First-principles data

wurtzite GaSb, at 0.5 GPa
functional: MACE-MPA-0 (machine-learned potential)
Hill-averaged shear modulus G$_{H}$: 26.61 GPa
Young's modulus E in the Hill approximation: 68.21 GPa
elastic modulus C$_{11}$: 88.42 GPa
elastic modulus C$_{12}$: 38.02 GPa
elastic modulus C$_{13}$: 27.01 GPa
elastic modulus C$_{33}$: 107.8 GPa
experimental value: GaSb (F-43m) at ambient pressure: shear modulus 34 GPa (polycrystal, 298 K); GaSb (sphalerite, F-43m) at ambient pressure: Young's modulus 76 GPa

AgCuAl$_{3}$ (P3m1)
functional: PET-OMat-S (machine-learned potential)
Hill-averaged shear modulus G$_{H}$: 20.47 GPa
Young's modulus E in the Hill approximation: 57.01 GPa
elastic modulus C$_{11}$: 130.6 GPa
elastic modulus C$_{12}$: 81.62 GPa
elastic modulus C$_{13}$: 56.37 GPa
elastic modulus C$_{33}$: 143.9 GPa

GaInAsBi (P3m1)
functional: MACE-MPA-0 (machine-learned potential)
Hill-averaged shear modulus G$_{H}$: 15.92 GPa
Young's modulus E in the Hill approximation: 42.43 GPa
elastic modulus C$_{11}$: 63.87 GPa
elastic modulus C$_{12}$: 34.32 GPa
elastic modulus C$_{13}$: 27.72 GPa
elastic modulus C$_{33}$: 73.87 GPa

YAlN$_{2}$ (P4/mmm), on the lattice of YScN2
functional: PET-OMat-S (machine-learned potential)
Hill-averaged shear modulus G$_{H}$: 105.9 GPa
Young's modulus E in the Hill approximation: 248.5 GPa
elastic modulus C$_{11}$: 297.4 GPa
elastic modulus C$_{12}$: 6.46 GPa
elastic modulus C$_{13}$: 77.63 GPa
elastic modulus C$_{33}$: 222.6 GPa

InScN2 (P3m1), on the lattice of InGaN2
functional: DFT-PBEsol
Hill-averaged shear modulus G$_{H}$: 35.47 GPa
Young's modulus E in the Hill approximation: 100.8 GPa
elastic modulus C$_{11}$: 282.3 GPa
elastic modulus C$_{12}$: 199.4 GPa
elastic modulus C$_{13}$: 177.2 GPa

GaAlAsSb (P3m1)
functional: DFT-PBE
remark: doubtful
Hill-averaged shear modulus G$_{H}$: 28.03 GPa
Young's modulus E in the Hill approximation: 71.34 GPa
elastic modulus C$_{11}$: 88.01 GPa
elastic modulus C$_{12}$: 40.38 GPa
elastic modulus C$_{13}$: 24.01 GPa
elastic modulus C$_{33}$: 118.5 GPa

cubic InN
functional: DFT-PBE
Hill-averaged shear modulus G$_{H}$: 52.10 GPa
Young's modulus E in the Hill approximation: 136.7 GPa
energy relative to wurtzite: 9.71 meV per atom
Hill-averaged Poisson ratio: 0.312
Vickers hardness H$_{V}$ from an empirical formula: 7.868 GPa
longitudinal acoustic velocity (polycrystalline average): 5.357 km/s
experimental value: InN (P63mc): nanoindentation hardness 8.8 GPa (295 K, nanoindentation on the basal faces)

CSi$_{7}$ (Pmm2)
functional: DFT-r2SCAN
Hill-averaged shear modulus G$_{H}$: 79.30 GPa
Young's modulus E in the Hill approximation: 191.5 GPa
Hill-averaged Poisson ratio: 0.208
Vickers hardness H$_{V}$ from an empirical formula: 11.97 GPa
longitudinal acoustic velocity (polycrystalline average): 9.266 km/s
transverse sound velocity v$_{t}$ of the polycrystalline aggregate: 5.628 km/s

rocksalt CdTe (Fm$\bar{3}$m)
functional: CHGNet 0.3.0 (machine-learned potential)
Hill-averaged shear modulus G$_{H}$: 3.10 GPa
Young's modulus E in the Hill approximation: 9.10 GPa
elastic modulus C$_{11}$: 48.79 GPa
elastic modulus C$_{12}$: 48.27 GPa
elastic modulus C$_{44}$: 9.10 GPa
Hill-averaged Poisson ratio: 0.469
experimental value: CdTe (F-43m): shear modulus 14.2 GPa, Young's modulus 37.3 GPa; CdTe (zincblende, F-43m): Poisson's ratio 0.41

FePI (Pmn2$_{1}$)
functional: SevenNet-0 (machine-learned potential)
Hill-averaged shear modulus G$_{H}$: 33.65 GPa
Young's modulus E in the Hill approximation: 89.46 GPa
Hill-averaged Poisson ratio: 0.329
longitudinal acoustic velocity (polycrystalline average): 4.511 km/s
transverse sound velocity v$_{t}$ of the polycrystalline aggregate: 2.277 km/s
Debye temperature from elastic constants: 288.8 K

Ga$_{4}$B$_{3}$P$_{7}$ (Cm)
functional: PET-OMAD-S (machine-learned potential)
Hill-averaged shear modulus G$_{H}$: 71.50 GPa
Young's modulus E in the Hill approximation: 175.0 GPa
Hill-averaged Poisson ratio: 0.224
Vickers hardness H$_{V}$ from an empirical formula: 10.80 GPa
longitudinal acoustic velocity (polycrystalline average): 7.150 km/s
transverse sound velocity v$_{t}$ of the polycrystalline aggregate: 4.265 km/s

TiMoCo$_{4}$ (F$\bar{4}$3m)
functional: PET-OMat-S (machine-learned potential)
Hill-averaged shear modulus G$_{H}$: 107.1 GPa
Young's modulus E in the Hill approximation: 271.8 GPa
elastic modulus C$_{11}$: 313.9 GPa
elastic modulus C$_{12}$: 137.2 GPa
elastic modulus C$_{44}$: 121.8 GPa

InAlP$_{2}$ (P$\bar{4}$m2), on the lattice of GaAlP2
functional: MACE-MPA-0+D3(BJ) (machine-learned potential)
Hill-averaged shear modulus G$_{H}$: 28.42 GPa
Young's modulus E in the Hill approximation: 79.28 GPa
elastic modulus C$_{11}$: 183.6 GPa
elastic modulus C$_{12}$: 78.22 GPa
elastic modulus C$_{13}$: 116.3 GPa
elastic modulus C$_{33}$: 140.7 GPa

diamond cubic Si (Fd-3m)
functional: DFT (LDA)
Hill-averaged shear modulus G$_{H}$: 65.84 GPa
Young's modulus E in the Hill approximation: 161.0 GPa
elastic modulus C$_{11}$: 163.9 GPa
elastic modulus C$_{12}$: 63.07 GPa
elastic modulus C$_{44}$: 78.70 GPa
experimental value: shear modulus 64.1 GPa, Young's modulus 165 GPa, C11 165.8 GPa (cubic, 298 K), C12 63.94 GPa (diamond, single crystal), C44 79.59 GPa (diamond cubic, single crystal)

Cu$_{2}$Al$_{2}$SSe$_{3}$ (C2)
functional: PET-OMat-S (machine-learned potential)
Hill-averaged shear modulus G$_{H}$: 30.24 GPa
Young's modulus E in the Hill approximation: 79.11 GPa

Pt$_{3}$Cd$_{3}$SnSb (Pm)
functional: PET-OMat-S (machine-learned potential)
Hill-averaged shear modulus G$_{H}$: 18.84 GPa
Young's modulus E in the Hill approximation: 51.90 GPa
Hill-averaged Poisson ratio: 0.378
longitudinal acoustic velocity (polycrystalline average): 2.903 km/s
transverse sound velocity v$_{t}$ of the polycrystalline aggregate: 1.287 km/s
Debye temperature from elastic constants: 156.2 K

MgSnO3 (R32), on the lattice of CdSnO3
functional: SevenNet-l3i5 (machine-learned potential)
Hill-averaged shear modulus G$_{H}$: 43.00 GPa
Young's modulus E in the Hill approximation: 107.8 GPa
elastic modulus C$_{11}$: 146.8 GPa
elastic modulus C$_{12}$: 50.45 GPa
elastic modulus C$_{13}$: 23.11 GPa
elastic modulus C$_{33}$: 169.6 GPa

InAlAsSb (Pmm2)
functional: DFT-PBEsol
Hill-averaged shear modulus G$_{H}$: 27.17 GPa
Young's modulus E in the Hill approximation: 69.88 GPa

lonsdaleite Ge
functional: AM05
remark: doubtful
Hill-averaged shear modulus G$_{H}$: 46.56 GPa
Young's modulus E in the Hill approximation: 112.9 GPa
elastic modulus C$_{11}$: 137.4 GPa
elastic modulus C$_{12}$: 36.47 GPa
elastic modulus C$_{13}$: 23.33 GPa
elastic modulus C$_{33}$: 148.2 GPa
experimental value: Ge (Fd-3m): shear modulus 54.8 GPa, Young's modulus 133 GPa (single crystal, 298 K, whisker, along its axis)

Fe$_{2}$CoNi (P4/mmm)
functional: EAM (force field)
Hill-averaged shear modulus G$_{H}$: 54.22 GPa
Young's modulus E in the Hill approximation: 145.8 GPa
elastic modulus C$_{11}$: 177.3 GPa
elastic modulus C$_{12}$: 145.8 GPa
elastic modulus C$_{13}$: 146.4 GPa
elastic modulus C$_{33}$: 177.8 GPa

Nb2BAs (P63/mmc)
functional: MACE-MPA-0 (machine-learned potential)
Hill-averaged shear modulus G$_{H}$: 106.6 GPa
Young's modulus E in the Hill approximation: 272.2 GPa
elastic modulus C$_{11}$: 315.3 GPa
elastic modulus C$_{12}$: 103.3 GPa
elastic modulus C$_{13}$: 171.1 GPa
elastic modulus C$_{33}$: 318.8 GPa

Cu3TaTe4 (P-43m)
functional: PET-OMAD-S (machine-learned potential)
Hill-averaged shear modulus G$_{H}$: 18.74 GPa
Young's modulus E in the Hill approximation: 47.15 GPa
elastic modulus C$_{11}$: 57.12 GPa
elastic modulus C$_{12}$: 20.13 GPa
elastic modulus C$_{44}$: 18.91 GPa
Hill-averaged Poisson ratio: 0.258

CsAu3Se2 (P-3m1), on the lattice of RbAu3Se2
functional: MACE-MPA-0 (machine-learned potential)
Hill-averaged shear modulus G$_{H}$: 5.33 GPa
Young's modulus E in the Hill approximation: 13.87 GPa
elastic modulus C$_{11}$: 21.49 GPa
elastic modulus C$_{12}$: 10.12 GPa
elastic modulus C$_{13}$: 9.50 GPa
elastic modulus C$_{33}$: 11.00 GPa

CdHgSSe (R3m)
functional: DFT (LDA)
Hill-averaged shear modulus G$_{H}$: 15.74 GPa
Young's modulus E in the Hill approximation: 43.53 GPa
elastic modulus C$_{11}$: 88.22 GPa
elastic modulus C$_{12}$: 51.36 GPa
elastic modulus C$_{13}$: 45.89 GPa
elastic modulus C$_{33}$: 94.87 GPa